compound, symmetry, case, experiment, method, remark, result
HfZrS2Se2, -, "sheet, in-plane strain: +1%, biaxial", -, HSE03, -, calculated minimum vertical band gap 1.400 eV
Ti2NbTa2C5, "R3m, No. 160", uniaxial [0001] strain of -1%, -, MACE-MPA-0 (machine-learned potential), -, elastic strain energy 1.562 meV per atom; σ_uniaxial (tensile > 0) -4.622 GPa
GeSi3C4, "P3m1, No. 156", uniaxial [0001] strain of -1.5%, -, GGA-PBEsol, -, lattice parameter a 3.120 Å; c-axis length 10.04 Å; ρ_calc 4.020 g/cm3; average nearest-neighbor distance 1.880 Å; shortest C nearest-neighbour distance 1.857 Å; d_max from C to its first coordination shell 1.969 Å
SrMg2As2, "P-3m1, No. 164", -, -, GW (G0W0@PBE), -, calculated minimum vertical band gap 2.146 eV
YSc2In2N5, "Imm2, No. 44", uniaxial [100] strain of +1%, -, GGA-PBE, -, lattice parameter a 3.342 Å; lattice parameter b 4.694 Å; c-axis length 16.44 Å; ρ_calc 6.163 g/cm3; average nearest-neighbor distance 2.309 Å; shortest In nearest-neighbour distance 2.325 Å
low cristobalite (silicon dioxide), -, uniaxial [110] strain of +1%, "unstrained SiO2 (P41212): a = 4.982, c = 6.963 Å (338 K, diffraction); unstrained SiO2 (cristobalite, P41212): density 2.26 g/cm³ (X-ray density, phase in fly ash sintered at 1200 C, X-ray diffraction)", GGA-PBEsol, -, lattice parameter a 5.071 Å; c-axis length 7.048 Å; ρ_calc 2.202 g/cm3; average nearest-neighbor distance 1.620 Å; shortest Si nearest-neighbour distance 1.620 Å; d_max from Si to its first coordination shell 1.620 Å
Mg2CuV2O8, "P21/c, No. 14", -, -, r2SCAN meta-GGA, -, max. atomic spin moment m_s 0.640 μB
AuGaS2, "P3m1, No. 156", -, -, GGA-PBEsol, -, ΔE_f -0.24 eV/atom
MoAg, Cmmm, +2.4% biaxial strain in the (010) plane, -, WC, -, electronic density of states near the Fermi level (within about 0.2 eV) 0.662 states/eV per atom; ⟨v_F⟩ 5.623 10⁵ m/s
KNaCr2F8, "Immm, No. 71", -, -, GGA-PBE, -, max. atomic spin moment m_s 2.763 μB
SnGe2S3, Immm, -, -, HSE06 hybrid DFT, -, calculated bandgap energy 0.00 eV
In3AlSb4, Cm, Cm order with 38% unlike pairs, -, GGA-PBEsol, -, volume 33.0 Å³/atom
VCoGe, "P63/mmc, No. 194", lattice fixed to that of MnCoGe, -, GGA-PBEsol, -, average nearest-neighbor distance 2.384 Å; avg. NN distance at the V site (14 neighbors) 2.620 Å
tetragonal hafnium dioxide, -, +1.5% biaxial strain parallel to (001), -, rev-vdW-DF2, doubtful, hole effective mass (harmonic mean over directions) 1.418 m_e
niobia (Nb2O5), "Cmmm, No. 65", uniaxial [100] strain of -0.8%, Nb2O5 (phase not stated): band gap 3.4 eV (n-type), PW91, -, calculated bandgap energy 1.54 eV
TiGeO4, "Cmmm, No. 65", -1% biaxial strain parallel to (100), -, GGA-PBE, -, lattice parameter a 6.503 Å; lattice parameter b 6.440 Å; c-axis length 2.891 Å; ρ_calc 5.061 g/cm3; average nearest-neighbor distance 1.918 Å; shortest Ti nearest-neighbour distance 1.940 Å